Crystal & Symmetry & Case & Method & Volume per atom [Å³/atom] & experiment \\
\hline
GaAlNAs & #156 & (0001)-plane biaxial strain: +2% & revPBE & 18.3 & - \\
intermetallic W4Mo & #12 & - & BLYP & 16.6 & - \\
SnSi2O6 & #21 & - & SevenNet-l3i5 (machine-learned potential) & 16.6 & - \\
Pb3Sn3STe5 & #47 & uniaxial strain ε = +0.75% along [001] & PET-OMAD-S (machine-learned potential) & 31.2 & - \\
zinc-blende indium monophosphide & - & (001)-plane biaxial strain: -0.5% & Vashishta (force field) & 25.2 & unstrained InP (F-43m): volume = 25.27 Å³/atom (diffraction) \\
tetragonal BiOBr & P4/nmm & +1.5% uniaxial strain along [100] & DFT (LDA) & 19.8 & unstrained BiOBr (P4/nmm): volume = 20.64 Å³/atom (diffraction) \\
intermetallic Mn7Pt15Zn6 & #164 & - & DFT-PBE & 15.0 & - \\
cubic perovskite calcium metastannate & #221 & - & DFT-PBEsol & 12.9 & volume = 10.97 Å³/atom (diffraction) \\
calcium cadmium arsenide CaCd2As2 & #164 & (0001)-plane biaxial strain: -1.5% & DFT (r2SCAN) & 23.7 & unstrained CaCd2As2 (P-3m1): volume = 23.99 Å³/atom (diffraction) \\
Zn2SSe & #156 & (0001)-plane biaxial strain: -1.5% & Stillinger-Weber (force field) & 21.0 & - \\
silver copper antimonide Ag3Cu3Sb2 & #25 & - & DFT (LDA) & 16.3 & - \\
BaSrFeBiSe6 & #216 & at 1 GPa & DFT-PBE & 28.0 & - \\
W6NiZn & Pm-3 & - & DFT-PBE & 15.2 & - \\
Hg2CdSeTe2 & Imm2 & - & Stillinger-Weber (force field) & 31.7 & - \\
lanthanum lutetium aluminum oxide LaLuAl2O6 & #123 & at 6 GPa & DFT-PBE & 10.2 & - \\
magnesium zinc oxide MgZn2O3 & #156 & at 4 GPa & DFT-PBEsol & 11.5 & - \\
Hg4SeTe3 & #160 & (0001)-plane biaxial strain: -4.5% & Stillinger-Weber (force field) & 30.7 & - \\
Ti2CN & #123 & - & DFT-PBE & 9.9 & - \\
Sn4S3Se4Te & #156 & - & optB88-vdW & 26.4 & - \\
In2Ga2P3As & #8 & - & DFT-PBE & 24.4 & - \\
Hf3Ti5N8 & P2/m & - & PET-OMat-S (machine-learned potential) & 10.5 & - \\
Ca3MnSi2O8 & #15 & - & PBE+U & 12.7 & - \\
Si4C3Ge & #38 & uniaxial strain ε = +1.6% along [010] & DFT (r2SCAN) & 12.7 & - \\
TaSi3C2Ge2 & P3m1 & - & DFT-PBEsol & 15.5 & - \\
yttrium palladium germanide YPdGe & #216 & - & DFT (r2SCAN) & 21.8 & - \\
MgTiO3 & C2/m & +3% biaxial strain in the (001) plane & MACE-MPA-0+D3(BJ) (machine-learned potential) & 10.9 & unstrained MgTiO3 (R-3): volume = 10.26 Å³/atom (diffraction) \\
AuAg2 & P-3m1 & - & EAM (force field) & 16.9 & - \\
barium strontium copper oxide BaSrCu2O4 & #38 & - & DFT-PBE & 16.1 & - \\
Pb3P2As4Cl4 & #156 & at 2 GPa & rev-vdW-DF2 & 24.7 & - \\
barium aluminum silicide BaAl2Si2 & #62 & (001)-plane biaxial strain: -1.5% & DFT-PBE & 22.9 & unstrained BaAl2Si2 (Pnma): volume = 23.17 Å³/atom (90 K, diffraction) \\
lithium carbide LiC & #187 & - & r2SCAN+D3(BJ) & 7.8 & LiC (Immm): volume = 11.99 Å³/atom (diffraction) \\
TiMoN2 & P-6m2 & -3% biaxial strain in the (10-10) plane & DFT-PBE & 9.6 & - \\